DFT results

At the r2SCAN level, Ga substituting for Au (site 1 of 2) in YAu3 in Pmmn (1 in 24) shows a unit-cell parameter a of 4.980 Å, a b-axis lattice constant of 6.252 Å, a cell length c of 5.097 Å, a mean distance between the dopant and its 12 nearest neighbours of 3.064 Å and a volume change per atom of 0.014 %.

At the r2SCAN level, Ni9AlGe2 in P4/mmm shows a unit-cell parameter a of 3.529 Å and a cell length c of 10.61 Å.

According to HSE06, a Ge(Si) center (site 1 of 5) in Ti3Si5C8 in R3m (5% Ge) has a unit-cell parameter a of 3.153 Å, a cell length c of 63.06 Å, a mean distance between the dopant and its 4 nearest neighbours of 1.975 Å and a volume change per atom of 0.441 %.

According to r2SCAN, an As(P) center in Pd2SnP in Pnma (1 in 8) has a unit-cell parameter a of 13.83 Å, a b-axis lattice constant of 3.749 Å, a cell length c of 5.523 Å, a mean distance between the dopant and its 6 nearest neighbours of 2.566 Å and a volume change per atom of 0.652 %.

According to r2SCAN, Ba2AlTe4 in P21/m has a unit-cell parameter a of 8.146 Å, a b-axis lattice constant of 6.805 Å and a cell length c of 9.920 Å.

At the HSE06 level, a Ca(Cd) center in Cu2CdSnTe4 in I-42m (1 in 4) (remark: doubtful: the k-mesh, or the interpolation on it, may be too coarse) shows a unit-cell parameter a of 6.364 Å and a cell length c of 12.27 Å.

According to r2SCAN, Y3RhAl3Sn2 in P31m has a unit-cell parameter a of 7.220 Å and a cell length c of 4.341 Å.

According to r2SCAN, Mg3CuAl3Ge2 in P-62m has a unit-cell parameter a of 6.678 Å, a cell length c of 4.018 Å, a density of 3.881 g cm⁻³, a mean nearest-neighbour (NN) spacing of 2.609 Å and a smallest interatomic separation of 2.563 Å.

At the HSE06 level, Cs2SrPb2Se4 in C2/m shows a unit-cell parameter a of 19.14 Å, a b-axis lattice constant of 4.371 Å, a cell length c of 9.115 Å, a density of 5.325 g cm⁻³, a mean nearest-neighbour (NN) spacing of 2.987 Å and a β angle of the conventional unit cell of 117.6 °.

At the r2SCAN+rVV10 level, GeAs2Te4 in C2/m shows a unit-cell parameter a of 7.101 Å, a b-axis lattice constant of 4.091 Å, a cell length c of 13.58 Å, a density of 6.260 g cm⁻³, a mean nearest-neighbour (NN) spacing of 2.874 Å and a mean bond length at the Ge site for 6-fold coordination of 2.936 Å. Experimentally, GeAs2Te4 (trigonal, R-3m) has a density of 6.26 g/cm³ (X-ray density).

According to r2SCAN, Mg2YPd in Cmcm has a unit-cell parameter a of 4.187 Å, a b-axis lattice constant of 10.14 Å, a cell length c of 8.282 Å, a density of 4.607 g cm⁻³, a mean nearest-neighbour (NN) spacing of 2.816 Å and a smallest interatomic separation of 2.773 Å.

At the r2SCAN level, RhCoZnAl in F-43m shows a unit-cell parameter a of 5.826 Å.

At the r2SCAN level, an In(Ti) center (7-fold site) in Ti3B4 in C2/m (1 in 15) shows a unit-cell parameter a of 4.465 Å, a b-axis lattice constant of 13.81 Å, a cell length c of 3.040 Å, a mean distance between the dopant and its 7 nearest neighbours of 2.488 Å and a volume change per atom of 1.335 %.

At the r2SCAN+rVV10 level, a Ge(As) center in AsOF in Cc (1 in 12) shows a unit-cell parameter a of 4.524 Å, a b-axis lattice constant of 9.242 Å, a cell length c of 4.564 Å, a mean distance between the dopant and its 3 nearest neighbours of 1.780 Å and a volume change per atom of 0.135 %.

At the HSE06 level, wurtzstannite Cu2ZnGeS4 shows a unit-cell parameter a of 7.459 Å, a b-axis lattice constant of 6.545 Å and a cell length c of 6.205 Å. As measured, Cu2ZnGeS4 (Pmn21) has a = 7.509, b = 6.479, c = 6.192 Å (powder, on the paper's own axes).

According to r2SCAN, Ti6Ga2C in P4/mmm has a unit-cell parameter a of 4.127 Å and a cell length c of 7.978 Å.

At the r2SCAN level, W9TlSi17 in C2 shows a unit-cell parameter a of 13.96 Å, a b-axis lattice constant of 8.042 Å and a cell length c of 8.134 Å.

At the r2SCAN level, a Ga(Si) center (site 1 of 4) in Sn4Si4C3Ge5 in P1 (1 in 8) shows a unit-cell parameter a of 3.769 Å, a b-axis lattice constant of 8.662 Å, a cell length c of 10.17 Å, a mean distance between the dopant and its 4 nearest neighbours of 2.341 Å and a volume change per atom of 0.525 %.

At the PBEsol level, a Sc(Yb) center in YbNiAl in P31m (1 in 9) (remark: doubtful) shows a unit-cell parameter a of 6.626 Å and a cell length c of 4.009 Å.

At the r2SCAN level, a Li(Ag) center in Nb6PtAg in Pm-3 (1 in 4) shows a unit-cell parameter a of 5.186 Å, a mean distance between the dopant and its 12 nearest neighbours of 2.868 Å and a volume change per atom of -0.533 %.

According to r2SCAN, Al5Si in P-62m has a unit-cell parameter a of 4.843 Å, a cell length c of 4.606 Å, a density of 2.893 g cm⁻³, a mean nearest-neighbour (NN) spacing of 2.784 Å and a smallest interatomic separation of 2.773 Å.

At the r2SCAN level, Ca2MoAgO6 in C2/m shows a unit-cell parameter a of 10.06 Å, a b-axis lattice constant of 5.464 Å, a cell length c of 5.383 Å, a density of 4.845 g cm⁻³, a mean nearest-neighbour (NN) spacing of 2.008 Å and a β angle of the conventional unit cell of 118.3 °.

According to r2SCAN, a Pb(In) center (site 1 of 2) in ordered In0.6Ga0.4P0.4Sb0.6 in C2 (1 in 9) has a unit-cell parameter a of 13.71 Å, a b-axis lattice constant of 6.170 Å, a cell length c of 9.654 Å, a mean distance between the dopant and its 4 nearest neighbours of 2.857 Å and a volume change per atom of 1.566 %.

At the r2SCAN level, Fe substituting for Ni (site 1 of 2) in Ti6Ni7Al16 in Fm-3m (1 in 7) shows a unit-cell parameter a of 11.72 Å, a mean distance between the dopant and its 8 nearest neighbours of 2.390 Å and a volume change per atom of -0.321 %.